Computed values

Crystal & Space group & System & Theory & Remark & Result & experimental value \\
\hline
ZrCaO3 & R3c & neutral V_Zr defect & r2SCAN meta-GGA & - & M_tot(with vacancy) − M_tot(pristine) 0.00 Bohr magnetons & - \\
Cs4Ge3I10 & I4/mmm & neutral V_Ge defect, Ge-rich & r2SCAN+rVV10 & - & ΔE_f 0.39 eV & - \\
(100) CdHg2Te2S surface & Cmc2_1 & - & r2SCAN+rVV10 & - & ionization potential (IP) 5.54 eV & - \\
NdVO3 & Pnma & - & r2SCAN+U+rVV10 & - & volume 11.8 Å3/atom & NdVO3 (Pm-3m): volume 11.77 Å³/atom (diffraction) \\
GaB15As8P8 & C2 & - & r2SCANh & - & net spin moment 0.00 μ_B/atom & - \\
Pt2NbMg & P4/mmm & - & r2SCAN meta-GGA & - & net spin moment 0.00 μ_B/atom & - \\
Gd3B2O9H3 & Cc & - & r2SCAN+U, at the ground state's structure & - & estimated energy of the trivalent cerium 5d state below the bottom of the conduction band 0.60 eV & - \\
V7NiBa24O40 & I-4m2 & - & r2SCAN+U & - & max. atomic moment 1.85 Bohr magnetons; saturation magnetization 0.08 T & - \\
Ca2Sb2S5 & P2_1/c & - & r2SCAN+rVV10 & - & net spin moment 0.00 μ_B/atom & - \\
IrSbS & Pca2_1 & - & r2SCAN meta-GGA & - & bulk elastic modulus 153 GPa & - \\
(31-3) InPt surface & C2/m & - & r2SCAN meta-GGA & - & surface energy 1.08 J/m2 & - \\
Cr4Al13Si4 & F-43m & - & r2SCAN meta-GGA & - & net spin moment 0.11 μ_B/atom & - \\
NiPr2BaO5 & Immm & - & r2SCAN+U+rVV10 & - & density 6.86 g cm⁻³; energy above the convex hull of competing phases -25 meV/atom & - \\
(110) IrBi24Te23Se24 surface & Cm & - & r2SCAN+rVV10 & perhaps lowered by a distortion & surface energy 0.49 J/m2 & - \\
BaSn(AsO4)2 & C2/m & - & HSE06 hybrid DFT & - & calculated E_g^dir 4.94 eV & - \\
Tl3CdMg4 & P4/mmm & - & r2SCAN meta-GGA & - & bulk elastic modulus 42 GPa & - \\
AgTi53C27N27 & P1 & - & r2SCAN meta-GGA & - & net spin moment 0.00 μ_B/atom & - \\
C4H4N2S2 & P2_1/c & - & HSE06 hybrid DFT & - & calculated E_g^dir 3.37 eV & - \\
(011) Ti8CdCa3F40 surface & Cm & - & r2SCAN meta-GGA & - & surface energy 0.25 J/m2 & - \\
Nb2Cu3O8 & P-1 & pH: 7 & a Pourbaix diagram (r2SCAN, with tabulated energies of ions and oxides) & - & Pourbaix decomposition energy at pH 7 and 1.23 V 0.03 eV per atom; fraction of atoms, not counting oxygen and hydrogen, that pass into solution or the gas phase at pH 7 and a potential of 1.23 V 0.00 %; PBR based on oxygen-containing solid products (pH 7, 1.23 V) 1.0 & - \\
Mn8Y7SiTe8O48 & P1 & - & r2SCAN+U & - & calculated bandgap energy 0.97 eV & - \\
Sr4GaSb & Pnma & (010) surface & r2SCAN+rVV10 & - & surface energy 0.67 J/m2 & - \\
TaInS2 & P-6m2 & - & r2SCAN meta-GGA & - & volume 20.9 Å3/atom & - \\
(11-22) Co2SbSe surface & P-6m2 & - & r2SCAN+rVV10 & - & surface energy 0.96 J/m2 & - \\